## Ti3SnO8 (P2)
DFT (r2SCAN) results
bulk modulus B$_0$: 217 GPa

## Ba6PtAu (P-31c)
DFT (r2SCAN) results
bulk modulus B$_0$: 14 GPa

## LiIrF$_6$ (R$\bar{3}$)
DFT (r2SCAN) results
bulk modulus B$_0$: 21 GPa

## LaCuSb$_2$ (P4/nmm)
DFT (r2SCAN) results
bulk modulus B$_0$: 70 GPa

## NiTa$_2$O$_6$ (P4$_2$/mnm)
r2SCAN+U results
bulk modulus B$_0$: 210 GPa

## Fe$_3$NiP$_2$ (Pmm2)
DFT (r2SCAN) results
bulk modulus B$_0$: 185 GPa

## Cr$_4$SnS$_8$ (F$\bar{4}$3m)
DFT (r2SCAN) results
bulk modulus B$_0$: 60 GPa

## pyrochlore Mn$_2$In$_2$O$_7$
r2SCAN+U results
bulk modulus B$_0$: 219 GPa
experiment: bulk modulus = 240 GPa (powder, high-pressure X-ray diffraction)

## VMoB$_2$ (Amm2)
DFT (r2SCAN) results
bulk modulus B$_0$: 308 GPa

## LaIrCu (Imma)
DFT (r2SCAN) results
bulk modulus B$_0$: 130 GPa

## UGeTe$_4$ (Cmc2$_1$)
DFT (r2SCAN) results
bulk modulus B$_0$: 17 GPa

## Al4Sb3As (I-42m)
r2SCAN+rVV10 results
bulk modulus B$_0$: 62 GPa